How well do first-principles methods describe Na3AlP3O9N (P213)?

Volume. Calculations give 11.75 Å³/atom with r2SCAN. Experiment gives 11.73 Å³/atom (293 K, diffraction).